Calculated properties

| formula | symmetry | method | remark | result | experiment |
|---|---|---|---|---|---|
| AgNiSb₂ | P-3m1 | SevenNet-0 (machine-learned potential) | - | elastic tensor component C44 18.18 GPa; Poisson's ratio (Voigt–Reuss–Hill average) 0.395; longitudinal wave velocity of the polycrystalline aggregate 3.711 km s⁻¹; S-wave velocity of the polycrystalline material 1.549 km s⁻¹; elastic-constant Debye temperature TD 188.5 K | - |
| MgHfPd2 | P4/mmm | MACE-MPA-0 (machine-learned potential) | - | elastic tensor component C44 44.66 GPa; Poisson's ratio (Voigt–Reuss–Hill average) 0.319; longitudinal wave velocity of the polycrystalline aggregate 3.497 km s⁻¹; S-wave velocity of the polycrystalline material 1.802 km s⁻¹; elastic-constant Debye temperature TD 231.2 K | - |
| Pb2SnSSe2 | P-3m1 | DFT-PBEsol | - | elastic tensor component C44 50.36 GPa; Poisson's ratio (Voigt–Reuss–Hill average) 0.263; longitudinal wave velocity of the polycrystalline aggregate 3.639 km s⁻¹; S-wave velocity of the polycrystalline material 2.063 km s⁻¹; elastic-constant Debye temperature TD 228.4 K | - |
| AgInSe₂ | P3m1 | MACE-MPA-0 (machine-learned potential) | - | elastic tensor component C44 6.49 GPa; Poisson's ratio (Voigt–Reuss–Hill average) 0.402; longitudinal wave velocity of the polycrystalline aggregate 3.103 km s⁻¹; S-wave velocity of the polycrystalline material 1.254 km s⁻¹; elastic-constant Debye temperature TD 137.2 K | AgInSe2 (I-42d): longitudinal speed of sound = 3.3 km/s (by ultrasonic resonance interference, on a polycrystal); AgInSe2 (chalcopyrite, I-42d): Debye temperature = 138 K (single crystal); AgInSe2 (tetragonal chalcopyrite, I-42d): transverse speed of sound = 1.515 km/s (ceramic, ultrasonic resonance interference) |
| BaCdBiBr | R-3m | PET-OMAD-S (machine-learned potential) | - | elastic tensor component C44 7.75 GPa; Poisson's ratio (Voigt–Reuss–Hill average) 0.343; longitudinal wave velocity of the polycrystalline aggregate 2.617 km s⁻¹; S-wave velocity of the polycrystalline material 1.280 km s⁻¹; elastic-constant Debye temperature TD 131.1 K | - |
| K₃YI₆ | R-3 | PET-OMat-S (machine-learned potential) | - | elastic tensor component C44 8.61 GPa; highest Γ-point phonon frequency of the simulation cell 150.1 1/cm; Poisson's ratio (Voigt–Reuss–Hill average) 0.219; longitudinal wave velocity of the polycrystalline aggregate 2.318 km s⁻¹; S-wave velocity of the polycrystalline material 1.391 km s⁻¹; elastic-constant Debye temperature TD 124.6 K | - |
| Ba2MgS3 | P-3m1 | PET-OMat-S (machine-learned potential) | - | elastic tensor component C44 30.77 GPa; Poisson's ratio (Voigt–Reuss–Hill average) 0.322; longitudinal wave velocity of the polycrystalline aggregate 4.333 km s⁻¹; S-wave velocity of the polycrystalline material 2.221 km s⁻¹; elastic-constant Debye temperature TD 244.5 K | - |
| ordered In₀.₈Al₀.₂P₀.₈As₀.₂ | I-4m2 | GFN1-xTB (tight binding) | - | elastic tensor component C44 28.69 GPa; Poisson's ratio (Voigt–Reuss–Hill average) 0.343; empirical-model Hv 3.507 GPa; longitudinal wave velocity of the polycrystalline aggregate 4.669 km s⁻¹; S-wave velocity of the polycrystalline material 2.284 km s⁻¹; elastic-constant Debye temperature TD 259.3 K | - |
| Ti2CuAl | P4/mmm | PET-OMat-S (machine-learned potential) | doubtful: the cell is unstable against strain in DFT | elastic tensor component C44 91.62 GPa; Poisson's ratio (Voigt–Reuss–Hill average) 0.358; longitudinal wave velocity of the polycrystalline aggregate 5.675 km s⁻¹; S-wave velocity of the polycrystalline material 2.672 km s⁻¹; elastic-constant Debye temperature TD 361.3 K | - |
| TaHfWMo | F-43m | DFT-PBEsol | - | elastic tensor component C44 61.76 GPa; Poisson's ratio (Voigt–Reuss–Hill average) 0.363; longitudinal wave velocity of the polycrystalline aggregate 4.417 km s⁻¹; S-wave velocity of the polycrystalline material 2.045 km s⁻¹; elastic-constant Debye temperature TD 266.6 K | - |
| TiNbAl | P6₃/mmc | PET-MAD-S 1.6 (machine-learned potential) | - | elastic tensor component C44 63.35 GPa; Poisson's ratio (Voigt–Reuss–Hill average) 0.256; longitudinal wave velocity of the polycrystalline aggregate 6.551 km s⁻¹; S-wave velocity of the polycrystalline material 3.750 km s⁻¹; elastic-constant Debye temperature TD 484.5 K | - |
| VWCN | P3m1 | PET-OMat-S (machine-learned potential) | - | elastic tensor component C44 196.7 GPa; Poisson's ratio (Voigt–Reuss–Hill average) 0.223; longitudinal wave velocity of the polycrystalline aggregate 7.624 km s⁻¹; S-wave velocity of the polycrystalline material 4.554 km s⁻¹; elastic-constant Debye temperature TD 702.2 K | - |
| KHf₂N₃ | P-3m1 | PET-OMAD-S (machine-learned potential) | - | elastic tensor component C44 44.47 GPa; Poisson's ratio (Voigt–Reuss–Hill average) 0.263; longitudinal wave velocity of the polycrystalline aggregate 5.246 km s⁻¹; S-wave velocity of the polycrystalline material 2.974 km s⁻¹; elastic-constant Debye temperature TD 413.0 K | - |
| CsZnSb | P-6m2 | PET-MAD-S 1.6 (machine-learned potential) | - | elastic tensor component C44 12.30 GPa; Poisson's ratio (Voigt–Reuss–Hill average) 0.204; longitudinal wave velocity of the polycrystalline aggregate 3.205 km s⁻¹; S-wave velocity of the polycrystalline material 1.954 km s⁻¹; elastic-constant Debye temperature TD 194.0 K | - |
| Ca2PdH4 | I4/mmm | MACE-MPA-0 (machine-learned potential) | - | elastic tensor component C44 17.61 GPa; Poisson's ratio (Voigt–Reuss–Hill average) 0.261; longitudinal wave velocity of the polycrystalline aggregate 4.702 km s⁻¹; S-wave velocity of the polycrystalline material 2.675 km s⁻¹; elastic-constant Debye temperature TD 379.5 K | - |
| K2BaO2 | P-3m1 | MACE-MPA-0 (machine-learned potential) | - | elastic tensor component C44 18.17 GPa; Poisson's ratio (Voigt–Reuss–Hill average) 0.268; longitudinal wave velocity of the polycrystalline aggregate 3.719 km s⁻¹; S-wave velocity of the polycrystalline material 2.095 km s⁻¹; elastic-constant Debye temperature TD 244.2 K | - |
| HfNb2V3N6 | P312 | MACE-MPA-0 (machine-learned potential) | - | elastic tensor component C44 96.59 GPa; Poisson's ratio (Voigt–Reuss–Hill average) 0.328; longitudinal wave velocity of the polycrystalline aggregate 7.196 km s⁻¹; S-wave velocity of the polycrystalline material 3.645 km s⁻¹; elastic-constant Debye temperature TD 559.3 K | - |
| ordered In₀.₅Ga₀.₁₂₅Al₀.₃₇₅P | P-4m2 | PET-OMat-S (machine-learned potential) | - | elastic tensor component C44 49.08 GPa; Poisson's ratio (Voigt–Reuss–Hill average) 0.273; empirical-model Hv 5.670 GPa; longitudinal wave velocity of the polycrystalline aggregate 5.628 km s⁻¹; S-wave velocity of the polycrystalline material 3.146 km s⁻¹; elastic-constant Debye temperature TD 364.2 K | - |
| Ta2TiVN4 | P4mm | MACE-MPA-0 (machine-learned potential) | - | elastic tensor component C44 81.55 GPa; Poisson's ratio (Voigt–Reuss–Hill average) 0.341; longitudinal wave velocity of the polycrystalline aggregate 6.408 km s⁻¹; S-wave velocity of the polycrystalline material 3.148 km s⁻¹; elastic-constant Debye temperature TD 487.6 K | - |
| SiTe₂ | I-42d | DFT-PBEsol | - | elastic tensor component C44 20.02 GPa; highest Γ-point phonon frequency of the simulation cell 374.4 1/cm; Poisson's ratio (Voigt–Reuss–Hill average) 0.259; longitudinal wave velocity of the polycrystalline aggregate 2.496 km s⁻¹; S-wave velocity of the polycrystalline material 1.423 km s⁻¹; elastic-constant Debye temperature TD 147.8 K | - |
| Zr₂AuAg | P4mm | SevenNet-0 (machine-learned potential) | - | elastic tensor component C44 37.66 GPa; Poisson's ratio (Voigt–Reuss–Hill average) 0.382; longitudinal wave velocity of the polycrystalline aggregate 3.849 km s⁻¹; S-wave velocity of the polycrystalline material 1.682 km s⁻¹; elastic-constant Debye temperature TD 207.4 K | - |
| ordered Hg₀.₂Cd₀.₈S₀.₄Te₀.₆ | R3m | Stillinger-Weber (force field) | - | elastic tensor component C44 21.66 GPa; Poisson's ratio (Voigt–Reuss–Hill average) 0.292; longitudinal wave velocity of the polycrystalline aggregate 3.591 km s⁻¹; S-wave velocity of the polycrystalline material 1.947 km s⁻¹; elastic-constant Debye temperature TD 208.1 K | - |
| Cd6S2SeTe3 | P3m1 | DFT-PBEsol | - | elastic tensor component C44 12.50 GPa; Poisson's ratio (Voigt–Reuss–Hill average) 0.361; longitudinal wave velocity of the polycrystalline aggregate 3.453 km s⁻¹; S-wave velocity of the polycrystalline material 1.609 km s⁻¹; elastic-constant Debye temperature TD 174.0 K | - |
| Ta₄Cu₃ | P6/mmm | SevenNet-l3i5 (machine-learned potential) | - | elastic tensor component C44 47.05 GPa; Poisson's ratio (Voigt–Reuss–Hill average) 0.349; longitudinal wave velocity of the polycrystalline aggregate 4.273 km s⁻¹; S-wave velocity of the polycrystalline material 2.055 km s⁻¹; elastic-constant Debye temperature TD 276.6 K | - |
| Ti3IrCuIn3 | P-6 | PET-MAD-S 1.6 (machine-learned potential) | - | elastic tensor component C44 73.73 GPa; Poisson's ratio (Voigt–Reuss–Hill average) 0.275; longitudinal wave velocity of the polycrystalline aggregate 4.567 km s⁻¹; S-wave velocity of the polycrystalline material 2.543 km s⁻¹; elastic-constant Debye temperature TD 324.8 K | - |
| ordered In₀.₂₅Ga₀.₇₅Sb | I-42m | PET-OMAD-S+D3(BJ) (machine-learned potential) | - | elastic tensor component C44 33.02 GPa; highest Γ-point phonon frequency of the simulation cell 226.4 1/cm; Poisson's ratio (Voigt–Reuss–Hill average) 0.292; empirical-model Hv 3.682 GPa; longitudinal wave velocity of the polycrystalline aggregate 3.771 km s⁻¹; S-wave velocity of the polycrystalline material 2.045 km s⁻¹ | - |
| MnRhCoSi | F-43m | DFT-HSE06 | - | elastic tensor component C44 110.5 GPa; largest local spin magnetic moment μ_spin 3.839 μ_B; Poisson's ratio (Voigt–Reuss–Hill average) 0.296; longitudinal wave velocity of the polycrystalline aggregate 6.079 km s⁻¹; S-wave velocity of the polycrystalline material 3.273 km s⁻¹; elastic-constant Debye temperature TD 470.1 K | - |
| NiCu2Pt | P4/mmm | PET-OMat-S (machine-learned potential) | - | elastic tensor component C44 92.60 GPa; Poisson's ratio (Voigt–Reuss–Hill average) 0.342; longitudinal wave velocity of the polycrystalline aggregate 4.587 km s⁻¹; S-wave velocity of the polycrystalline material 2.247 km s⁻¹; elastic-constant Debye temperature TD 323.2 K | - |
| ordered MgS₀.₂Se₀.₆Te₀.₂ | R3m | SevenNet-l3i5 (machine-learned potential) | - | elastic tensor component C44 15.81 GPa; Poisson's ratio (Voigt–Reuss–Hill average) 0.313; longitudinal wave velocity of the polycrystalline aggregate 4.622 km s⁻¹; S-wave velocity of the polycrystalline material 2.410 km s⁻¹; elastic-constant Debye temperature TD 265.8 K | - |
| AgCuMnSiTe₄ | I-4 | PET-OMat-S (machine-learned potential) | - | elastic tensor component C44 22.76 GPa; Poisson's ratio (Voigt–Reuss–Hill average) 0.336; longitudinal wave velocity of the polycrystalline aggregate 3.534 km s⁻¹; S-wave velocity of the polycrystalline material 1.756 km s⁻¹; elastic-constant Debye temperature TD 190.4 K | - |
| In3Ga3Sb5As | P3m1 | DFT-PBEsol | - | elastic tensor component C44 22.29 GPa; Poisson's ratio (Voigt–Reuss–Hill average) 0.283; empirical-model Hv 3.698 GPa; longitudinal wave velocity of the polycrystalline aggregate 3.796 km s⁻¹; S-wave velocity of the polycrystalline material 2.089 km s⁻¹; elastic-constant Debye temperature TD 221.8 K | - |
| MgAgCl₃ | R-3 | PET-OMAD-S+D3(BJ) (machine-learned potential) | - | elastic tensor component C44 6.18 GPa; Poisson's ratio (Voigt–Reuss–Hill average) 0.398; longitudinal wave velocity of the polycrystalline aggregate 4.062 km s⁻¹; S-wave velocity of the polycrystalline material 1.670 km s⁻¹; elastic-constant Debye temperature TD 204.8 K | - |